Computed values

chalcopyrite CuGaTe₂
functional: r²SCANh
calculated smallest valence-to-conduction band separation at the same k-point: 1.34 eV
calculated SOC-corrected band gap: 1.13 eV
mass per unit volume: 5.92 g cm⁻³
energy relative to the most stable decomposition products: -60 meV atom⁻¹
expt.: band gap 1.24 eV (300 K, p-type), band gap 1.23 eV (chalcopyrite), density 5.99 g/cm³ (chalcopyrite)

orthorhombic CaLu₂O₄ (Pnma, orthorhombic)
functional: HSE
calculated smallest valence-to-conduction band separation at the same k-point: 5.34 eV
calculated SOC-corrected band gap: 5.31 eV

tetragonal Zn₂GeSiP₄ (I4̄, tetragonal)
functional: HSE
calculated smallest valence-to-conduction band separation at the same k-point: 2.08 eV
calculated SOC-corrected band gap: 1.87 eV

triclinic Te₂Br₂Cl₂ (P1, triclinic)
functional: HSE
calculated smallest valence-to-conduction band separation at the same k-point: 2.04 eV
calculated SOC-corrected band gap: 1.69 eV

tetragonal Ba₃In₂O₆ (I4/mmm, tetragonal)
functional: HSE
calculated smallest valence-to-conduction band separation at the same k-point: 2.84 eV

SnS2 (P42/nmc)
functional: HSE06+D3
calculated smallest valence-to-conduction band separation at the same k-point: 2.09 eV
calculated SOC-corrected band gap: 2.07 eV
mass per unit volume: 4.09 g cm⁻³
energy relative to the most stable decomposition products: 108 meV atom⁻¹
expt.: SnS2 (P-3m1): smallest direct gap 2.88 eV (optical measurement), band gap 2.2 eV (n-type), density 4.5 g/cm³ (288 to 298 K)

monoclinic Al₂Te₄O₁₁ (P2₁/c, monoclinic)
functional: HSE
calculated smallest valence-to-conduction band separation at the same k-point: 4.17 eV
mass per unit volume: 5.02 g cm⁻³
energy relative to the most stable decomposition products: 0 meV atom⁻¹

orthorhombic Rb₂PrCl₅ (Pnma, orthorhombic)
functional: HSE
remark: 4f levels left out
calculated smallest valence-to-conduction band separation at the same k-point: 6.16 eV

monoclinic BaGa₂As₂ (P2₁/c, monoclinic)
functional: HSE
calculated smallest valence-to-conduction band separation at the same k-point: 1.83 eV
mass per unit volume: 5.44 g cm⁻³
energy relative to the most stable decomposition products: -24 meV atom⁻¹
expt.: BaGa2As2 (phase not stated): density 5.53 g/cm³ (200 K, calculated from X-ray cell)

monoclinic Bi₂P₄O₁₃ (C2/c, monoclinic)
functional: HSE
calculated smallest valence-to-conduction band separation at the same k-point: 6.38 eV
calculated SOC-corrected band gap: 5.33 eV
mass per unit volume: 4.62 g cm⁻³
energy relative to the most stable decomposition products: -15 meV atom⁻¹

monoclinic Cu₂Ga₂SeS₃ (C2, monoclinic)
functional: HSE
calculated smallest valence-to-conduction band separation at the same k-point: 1.94 eV
calculated SOC-corrected band gap: 1.93 eV
mass per unit volume: 4.65 g cm⁻³
energy relative to the most stable decomposition products: 5 meV atom⁻¹
expt.: CuGaS1.5Se0.5 (alloy, I-42d): optical gap 2.14 eV (absorption), band gap 2.29 eV (experimental value quoted from Samanta)

KPO3 (Pnma)
functional: HSE
calculated smallest valence-to-conduction band separation at the same k-point: 6.80 eV

monoclinic BiSe₂ (C2/m, monoclinic)
functional: HSE
calculated smallest valence-to-conduction band separation at the same k-point: 1.33 eV
calculated SOC-corrected band gap: 0.72 eV

tetragonal Ra₃Er₂O₅I₂ (I4/mmm, tetragonal)
functional: HSE
remark: 4f levels left out
calculated smallest valence-to-conduction band separation at the same k-point: 5.06 eV

tetragonal PtSe (P4₂/mmc, tetragonal)
functional: HSE
calculated smallest valence-to-conduction band separation at the same k-point: 1.28 eV

tetragonal Li₂HgSiSe₄ (I4̄2m, tetragonal)
functional: HSE
calculated smallest valence-to-conduction band separation at the same k-point: 2.33 eV

NaSr3RuO6 (R-3c)
functional: HSE
calculated smallest valence-to-conduction band separation at the same k-point: 2.93 eV

trigonal BaSiTeO₆ (P312, trigonal)
functional: HSE
calculated smallest valence-to-conduction band separation at the same k-point: 5.50 eV

trigonal Nb₃SeI₃Cl₄ (P3m1, trigonal)
functional: rev-vdW-DF2
calculated smallest valence-to-conduction band separation at the same k-point: 0.79 eV

monoclinic Sr₃WO₆ (P2₁/c, monoclinic)
functional: r²SCANh
calculated smallest valence-to-conduction band separation at the same k-point: 4.55 eV
mass per unit volume: 6.15 g cm⁻³
energy relative to the most stable decomposition products: 6 meV atom⁻¹

orthorhombic Ge₄TeSe₃ (Pmn2₁, orthorhombic)
functional: HSE
calculated smallest valence-to-conduction band separation at the same k-point: 0.94 eV

CuCd2GaTe4 (I-42m)
functional: HSE
calculated smallest valence-to-conduction band separation at the same k-point: 1.33 eV
calculated SOC-corrected band gap: 1.06 eV

monoclinic SmMoO₄Cl (C2/m, monoclinic)
functional: HSE
remark: 4f levels left out
calculated smallest valence-to-conduction band separation at the same k-point: 4.28 eV
calculated SOC-corrected band gap: 3.89 eV

MgBeSn2P4 (I-4)
functional: HSE
calculated smallest valence-to-conduction band separation at the same k-point: 1.94 eV
calculated SOC-corrected band gap: 1.84 eV

monoclinic GaNbO₄ (C2/m, monoclinic)
functional: HSE
calculated smallest valence-to-conduction band separation at the same k-point: 5.53 eV
mass per unit volume: 5.07 g cm⁻³
energy relative to the most stable decomposition products: -14 meV atom⁻¹

CuAu-ordered Ga2AsP (P-4m2)
functional: HSE
calculated smallest valence-to-conduction band separation at the same k-point: 2.00 eV
expt.: GaP0.5As0.5 (alloy, F-43m): smallest direct gap 2.04 eV (polycrystal, 1e+17 carriers per cm³, 300 K, electroreflectance)

MoO₃-II (P2₁/m, monoclinic)
functional: HSE
calculated smallest valence-to-conduction band separation at the same k-point: 4.23 eV
calculated SOC-corrected band gap: 3.29 eV
expt.: MoO3 (Pnma): band gap 2.9 eV; MoO3 (orthorhombic alpha-MoO3, Pnma): smallest direct gap 3.2 eV (nanostructure, diffuse reflectance spectroscopy)

monoclinic CaMn₂Bi₂ (P2₁/m, monoclinic)
functional: HSE
calculated smallest valence-to-conduction band separation at the same k-point: 0.55 eV

orthorhombic Na₂Si₂O₅ (Pbcn, orthorhombic)
functional: HSE
calculated smallest valence-to-conduction band separation at the same k-point: 6.60 eV

tetragonal Li₂CdTiO₄ (I4̄2m, tetragonal)
functional: HSE
calculated smallest valence-to-conduction band separation at the same k-point: 5.35 eV
calculated SOC-corrected band gap: 4.54 eV
mass per unit volume: 4.13 g cm⁻³
energy relative to the most stable decomposition products: 30 meV atom⁻¹

PbGe3Se4 (Pm)
functional: HSE
calculated smallest valence-to-conduction band separation at the same k-point: 1.41 eV
calculated SOC-corrected band gap: 0.85 eV

orthorhombic BaPdS₂ (Cmcm, orthorhombic)
functional: r²SCANh
calculated smallest valence-to-conduction band separation at the same k-point: 1.14 eV
calculated SOC-corrected band gap: 1.13 eV
mass per unit volume: 4.95 g cm⁻³